First-principles data

According to SevenNet-l3i5 (machine-learned potential), ordered Al₁.₅In₀.₅O₃ (No. 146) has a polycrystalline transverse sound velocity of 4.605 km s⁻¹ and a Debye temperature derived from elastic moduli of 715.1 K.
According to PBE, Ba2YTaO6 (Fm-3m) has a theoretical lowest direct bandgap of 3.426 eV. As measured, it has a band gap of 4.6 eV (powder, diffuse reflectance).
At the r2SCAN level, ordered W₀.₄Mo₀.₆S₀.₆Se₁.₄ (No. 8) (remark: doubtful: it includes the strain energy of another functional's geometry) shows a heat of formation of -0.78 eV per atom.
According to revPBE, a slab model of the (0001) surface of Re₃Ni (about 9 Å thick) has a N(E) within ~0.2 eV of E_F of 0.621 states/eV per atom.
At the PBEsol level, a neutral vacant tantalum site in HfTaC₂ (No. 166) (28-atom cell) shows an average outward relaxation of the first-neighbor shell around the defect of 0.093 Å and a max. displacement of host atoms of 0.101 Å.
At the LDA level, a neutral B vacancy in LuNi2B2C (I4/mmm) (30-atom cell) shows a N(E) within ~0.4 eV of E_F of 0.294 states/eV per atom.
At the SevenNet-l3i5 (machine-learned potential) level, MnReGe₂ (No. 4) shows a lowest q = 0 optical phonon frequency ν_opt (minus sign if imaginary) of 65.85 cm⁻¹.
According to PBE, Ge₃Si₂C (010) (No. 8) (3.6 Å film) has an electron affinity of 4.25 eV.